Q: What does GGA-PBEsol give for ZrMoCN (space group P3m1) (+1.5% shear strain between [0001] and [11-20])?
A: The mean nearest-neighbour distance is 2.202 Å, the minimum first-shell coordination distance d$_{min}$ of Zr is 2.290 Å and the first-shell Zr bond distance (max.) is 2.372 Å.

Task: estimate the CHGNet 0.3.0 (machine-learned potential) result for AlBP2 (space group Pm) (+1% uniaxial strain along [001]).
Answer: strain-induced change in total energy 0.510 meV/atom and σ$_{uniaxial}$ (tensile > 0) 0.917 GPa

Task: estimate the r²SCAN result for Ge$_{3}$SiO$_{8}$ (space group P2) (-0.5% isotropic strain within the (001) plane).
Answer: first-shell Ge bond distance (max.) 1.951 Å and (001) out-of-plane strain 0.325 %

Q: What does GGA-PBE give for o-hafnium dioxide (space group Pca2$_{1}$)?
A: The ΔE vs. fluorite phase is -55.66 meV/atom.

Q: What does PBEsol+D3 give for KRbAu2 (space group Fm-3m)?
A: The computed bandgap is 0.0 eV.

Task: estimate the GGA-PBE result for MnCoPtNi$_{5}$ (space group Pmmm).
Answer: lattice parameter a 3.651 Å, lattice parameter b 5.087 Å, unit-cell parameter c 5.107 Å, crystallographic density D$_{x}$ 10.55 g/cm³, mean nearest-neighbour distance 2.530 Å and minimum first-shell coordination distance d$_{min}$ of Ni 2.517 Å

Task: estimate the DFT-LDA result for wurtzite zinc(II) oxide (space group P6$_{3}$mc).
Answer: computed bandgap 0.8 eV
Experiment gives it a band gap of 3.37 eV (wurtzite).

Q: What does PBE+D3(BJ) give for AlOCl (space group Pmmn) (+2% uniaxial strain along [100])?
A: The volume per atom is 15 A^3/atom.
In experiments on unstrained AlOCl (Pmmn), the volume is 16.71 Å³/atom (diffraction).

Task: estimate the MACE-MPA-0+D3(BJ) (machine-learned potential) result for CdHg$_{4}$S$_{5}$ (space group I$\bar{4}$m2).
Answer: elastic tensor component C$_{44}$ 22.06 GPa, Poisson's ratio (Voigt–Reuss–Hill average) 0.393, longitudinal acoustic velocity (polycrystalline average) 3.248 km/s, polycrystalline shear wave velocity 1.362 km/s and Θ$_{D}$ (elastic) 154.9 K

Q: What does r²SCAN give for NaNi$_{3}$O$_{2}$F$_{6}$ (space group P2$_{1}$/c)?
A: The highest spin magnetic moment among all atomic sites is 1.660 Bohr magnetons.

Q: What does MACE-MPA-0 (machine-learned potential) give for MgRuO3 (space group R-3) (remark: doubtful: it relaxed to a cell whose proportions differ from the given one's by over 8%)?
A: The volume per atom is 11 A^3/atom.

Task: estimate the GGA-PBEsol result for Mg$_{2}$CdZnO$_{4}$ (space group C2/m) (-2% isotropic strain within the (100) plane).
Answer: computed bandgap 0.8 eV

Task: estimate the r²SCAN result for Sr$_{2}$PbTiO$_{6}$ (space group I4/m).
Answer: m$_{e}$* 0.39 m_e

Task: estimate the GGA-PBEsol result for GeSiO$_{4}$ (space group F$\bar{4}$3m).
Answer: enthalpy of formation -2.2 eV/atom

Q: What does revPBE give for Mn$_{2}$FeCo (space group P4/mmm) (under uniaxial strain of -1% in the [001] direction)?
A: The magnetic moment per atom is 1.8 μB per atom.

Task: estimate the GFN1-xTB (tight binding) result for CoPtNi$_{2}$Si$_{4}$ (space group P2$_{1}$/m) (-1.6% isotropic strain within the (001) plane) (remark: doubtful: it relaxed to a cell whose proportions differ from the given one's by over 8%).
Answer: strain-induced change in total energy 3.851 meV/atom and mean biaxial stress (tension positive) -2.624 GPa

Q: What does GGA-PBE give for MgZnSnSe$_{4}$ (space group C2/m)?
A: The volume per atom is 25 A^3/atom.

Task: estimate the GGA-PBEsol result for Pd$_{2}$TeSe$_{3}$ (space group P2$_{1}$) (under uniaxial strain of -1% in the [001] direction).
Answer: first-shell Se bond distance (max.) 2.661 Å and mean lateral strain ε$_{lat}$ 0.371 %

Task: estimate the rSCAN result for a 2D sheet of TiSnTeSSe$_{2}$ (ε$_{biax}$ = +0.5% in plane).
Answer: computed bandgap 0.2 eV

Q: What does DFT-LDA give for TiMoRu$_{2}$ (space group P4/mmm)?
A: The mean density of states in a window of roughly ±0.2 eV centred on E$_{F}$ is 0.753 states/eV per atom and the mean magnitude of the group velocity on the Fermi surface is 4.373 10⁵ m/s.

Task: estimate the GW (G₀W₀@PBE) result for B1 rubidium hydride.
Answer: computed lowest direct band-gap energy E$_{dir}$ 5.254 eV
Experimentally, RbH (Fm-3m) has an optical gap of 4.91 eV (at an unstated temperature, by optical transmission).

Task: estimate the GGA-PBE result for Pt$_{2}$GePb (space group Pmn2$_{1}$).
Answer: enthalpy of formation -0.3 eV/atom

Q: What does PW91 give for MnFeNi$_{2}$ (space group Pmmm)?
A: The mean density of states in a window of roughly ±0.4 eV centred on E$_{F}$ is 0.822 states/eV per atom and the highest spin magnetic moment among all atomic sites is 3.308 Bohr magnetons.

Q: What does r²SCAN+SOC give for MgSnSiO$_{5}$ (space group Amm2)?
A: The m$_{e}$* is 0.38 m_e.

Q: What does GLLB-SC give for SbBN$_{2}$ (space group C2/m) (+1.2% isotropic strain within the (100) plane)?
A: The computed bandgap is 0.5 eV.

Q: What does LAK give for In5AlSb6 (space group Cm)?
A: The computed lowest direct band-gap energy E$_{dir}$ is 0.549 eV.

Task: estimate the LAK result for CoBC (space group P$\bar{6}$m2).
Answer: magnetic moment per atom 0.6 μB per atom

Q: What does PET-MAD-S 1.6 (machine-learned potential) give for Hf3Co2Si3 (space group Cmcm) (-1% biaxial strain in the (001) plane)?
A: The strain-induced change in total energy is 3.246 meV/atom and the mean biaxial stress (tension positive) is -3.520 GPa.

Task: estimate the MACE-MPA-0 (machine-learned potential) result for TaMn2 (space group P63/mmc).
Answer: volume per atom 13 A^3/atom
Experiment gives TaMn2 (P63/mmc) a volume of 13.26 Å³/atom (diffraction).

Q: What does MACE-MPA-0 (machine-learned potential) give for AgCuO$_{4}$ (space group Imma)?
A: The volume per atom is 14 A^3/atom.

Task: estimate the vdW-DF-C09 result for La2YSc3O9 (space group P-3m1).
Answer: m$_{e}$* 0.66 m_e

Task: estimate the PET-OMat-S (machine-learned potential) result for MnRuCo$_{2}$Ni$_{4}$ (space group Pmm2).
Answer: softest optical mode frequency at q = 0 (negative if unstable) 133.0 1/cm